| formula | space group | system | theory | remark | result | lab value |
|---|---|---|---|---|---|---|
| Co$_6$NbTi | P$\bar{6}$m2 | - | MACE-MPA-0 (machine-learned potential) | - | elastic constant C44 58.80 GPa; Poisson's ratio (Hill average) 0.330; longitudinal speed of sound in a polycrystal 6.032 km/s; transverse speed of sound in a polycrystal 3.035 km/s; elastic Debye temperature 441.8 K | - |
| B2 ZnMn | Pm$\bar{3}$m | - | DFT (PBE) | - | lattice constant a 3.026 Å; density 7.212 g/cm³; mean distance to the nearest neighbour 2.620 Å | a = 3.07 Å (diffraction) |
| Ru$_5$W$_4$Ti | P4/mmm | - | PET-OMAD-S (machine-learned potential) | - | shear modulus (Hill average) 114.2 GPa; Young's modulus (Hill average) 302.6 GPa; elastic constant C11 503.0 GPa; elastic constant C12 141.0 GPa; elastic constant C13 219.9 GPa; elastic constant C33 419.3 GPa | - |
| GaIn$_3$N$_4$ | P1 | Cm chemical order, 42% hetero-pairs | GFN1-xTB (tight binding) | - | volume 16.1 Å³ per atom | - |
| ferroelectric TaLiO$_3$ | - | - | DFT (PBE) | - | volume 10.9 Å³ per atom | volume = 10.56 Å³/atom (diffraction) |
| ZrTi3N4 | C2/m | - | DFT (PBEsol) | - | volume 10.0 Å³ per atom | - |
| VNbTi$_2$Si$_4$ | Pmmm | - | DFT (PBEsol) | - | density of states within about 0.2 eV of the Fermi level 0.552 states/eV per atom | - |
| InScN$_2$ | P3m1 | - | LAK | - | formation energy -1.02 eV per atom | - |
| InAuPdPt | Pmm2 | ε$_{biax}$ = +1% in the (001) plane | DFT (PBE) | - | lattice constant a 3.063 Å; lattice constant b 3.866 Å; lattice constant c 5.876 Å; density 14.64 g/cm³; mean distance to the nearest neighbour 2.861 Å; shortest distance from Pd to its first shell of neighbours 2.864 Å | - |
| BiY$_2$O$_2$ | I4/mmm | biaxially strained by +1.5% in the (001) plane, cell otherwise fixed | PET-OMAD-S (machine-learned potential) | without LO-TO splitting | highest zone-center phonon 506 cm⁻¹ | - |
| InPO4 | P3121 | on the lattice of InAsO4 | HSE06@PBE | - | computed band gap 4.99 eV | unstrained InPO4 (orthorhombic, Cmcm): band gap = 4.5 eV |
| SnSi$_4$CGe$_4$ | R3m | - | PET-MAD-S 1.6 (machine-learned potential) | - | shear modulus (Hill average) 40.83 GPa; Young's modulus (Hill average) 104.6 GPa; elastic constant C11 127.4 GPa; elastic constant C12 54.21 GPa; elastic constant C13 44.48 GPa; elastic constant C33 179.8 GPa | - |